Computed values

| formula | space group | system | theory | remark | result | expt. |
|---|---|---|---|---|---|---|
| CsKF2 | R-3m | - | PW91 | doubtful | hole eff. mass (directional harmonic avg.) 3.799 m_0 | - |
| WTaS2Se2 | P3m1, #156 | - | PET-OMat-S (machine-learned potential) | doubtful: it includes the strain energy of another functional's geometry | E_form -0.8 eV/atom | - |
| wurtzite ZnTe | - | (0001)-plane biaxial strain: +1.5% | PBE0@PBE | - | theoretical minimum direct band gap 2.867 eV | ZnTe (P63mc): band gap 2.3 eV (nanostructure, micro-photoluminescence of single nanowires at room temperature) |
| ordered W0.5Mo0.5S0.5Te1.5 | P3m1, #156 | +2% [1-100] uniaxial strain | rVV10 | - | ⟨ε⊥⟩ -0.397 % | - |
| ordered W0.5Mo0.5GeSi | Cm, #8 | - | r2SCAN | - | V/N 14 Å^3/atom | - |
| SrGe2 | I4/mmm | - | PBE | - | E_form -0.2 eV/atom | - |
| YScTaNbO8 | P2 | - | PBEsol | - | hole eff. mass (directional harmonic avg.) 1.923 m_0 | - |
| ScInN2 | P-6m2 | - | PET-OMat-S (machine-learned potential) | - | E_form -0.8 eV/atom | - |
| ordered Ge0.25Si0.75O2 | C2/m, #12 | +2% [001] uniaxial strain | r2SCAN | - | theoretical band gap 4.5 eV | - |
| Mg3S2Se | P31m, #157 | - | PBEsol | - | me* 0.23 m_0 | - |
| CeBaNaAsO6 | F-43m, #216 | - | PBEsol | - | theoretical minimum direct band gap 1.770 eV | - |
| SbNbC2 | - | ultrathin sheet, uniaxial strain εyy = +1.2%, y in-plane and ⊥ shortest lattice vector | SevenNet-0 (machine-learned potential) | - | E(ε) − E(0) 0.768 meV atom⁻¹; in-plane uniaxial stress (+ tensile, − compressive) 0.780 N/m | - |
| CeNO4 | Cmcm, #63 | +3% [100] uniaxial strain | PBE | - | magnetization M 0.2 μB/atom | - |
| Ni2BaAs2O8 | R-3, #148 | - | TPSS | - | theoretical minimum direct band gap 2.241 eV | - |
| half-Heusler BiPtY | - | -2% [111] uniaxial strain | PET-MAD-S 1.6+D3(BJ) (machine-learned potential) | without LO-TO splitting | highest phonon wavenumber at q = 0 (without LO–TO splitting) 167 cm-1 | - |
| BiFe2AgO4 | P4/nmm, #129 | - | PBE+U | - | E_form -1.2 eV/atom | - |
| LiBiCl4 | - | sheet, +1.5% biaxial strain in its plane | PBE | - | E(ε) − E(0) 1.419 meV atom⁻¹; average in-plane stress (tensile positive) 0.320 N/m | - |
| β-NaFeO2-type ZnGeN2 | - | - | HSE06@PBE | - | theoretical band gap 3.0 eV | band gap 3.2 eV (powder, diffuse reflectance at room temperature) |
| HfZr2SiO8 | C2/m | -1% uniaxial strain along [100] | PBEsol | - | V/N 11 Å^3/atom | - |
| BiSbI6 | R3, #146 | - | PBE+D3(BJ) | - | me* 0.50 m_0 | - |
| MoSn4S10 | P-3m1 | at 6 GPa | rVV10 | - | relative change in volume ΔV/V0 -10.82 % | - |
| Sn4NiTm2 | Cmcm, #63 | - | PBE | - | lattice parameter along the a axis 4.380 angstrom; b 34.22 angstrom; cell length c 4.352 angstrom | - |
| perovskite-type Rh3LaB | - | - | PBEsol | - | density of states within about 0.2 eV of the Fermi energy 0.716 states/eV per atom | - |
| Ti2ZrPb3O9 | Pm, #6 | - | LDA | - | theoretical band gap 2.1 eV | - |
| ordered AlSe0.5S0.5 | P63mc, #186 | - | PBEsol+D3 | - | hole eff. mass (directional harmonic avg.) 0.452 m_0; Hill shear modulus 22.38 GPa; Hill-averaged Young's modulus 56.39 GPa; elastic stiffness constant C11 103.9 GPa; elastic stiffness constant C12 28.63 GPa | - |
| ordered MoS1.25Se0.75 | P3m1, #156 | (0001)-plane biaxial strain: +1% | PBE+D3(BJ) | - | lattice parameter along the a axis 3.227 angstrom; cell length c 24.57 angstrom; ρ_calc 5.852 g/cm³; mean nearest-neighbor separation 2.450 angstrom; shortest Mo–X distance (X in the first shell) 2.408 angstrom; longest Mo bond length in the first coordination shell 2.525 angstrom | - |
| CuInSe2 | P3m1 | +2% biaxial strain in the (0001) plane | B3LYP | doubtful: the k-mesh, or the interpolation on it, may be too coarse | theoretical minimum direct band gap 0.440 eV | unstrained CuInSe2 (I-42d): band gap 1.04 eV (298 K) |
| TaFeSe4 | Cmmm, #65 | - | PBE | not the ground state | ρ_calc 7.134 g/cm³; mean nearest-neighbor separation 2.444 angstrom; lattice parameter along the a axis 8.341 angstrom; b 8.646 angstrom; cell length c 3.567 angstrom; average of the 6 shortest interatomic distances from the Fe site 2.415 angstrom | - |
| Cd2Mg2O3S | P4/mmm, #123 | - | MACE-MPA-0 (machine-learned potential) | - | V/N 14 Å^3/atom | - |
| VBO3 | R-3c, #167 | fixed AlBO3 cell | PBEsol | - | magnetization M 0.4 μB/atom | unstrained VBO3 (R-3c): net moment 0.362 μB/atom (from static magnetisation) |
| RuTiLa2O6 | P4/mmm, #123 | - | RPBE | doubtful: it includes the strain energy of another functional's geometry | E_form -2.6 eV/atom | - |
| TiKO3 | P4mm, #99 | - | r2SCAN | - | V/N 15 Å^3/atom | - |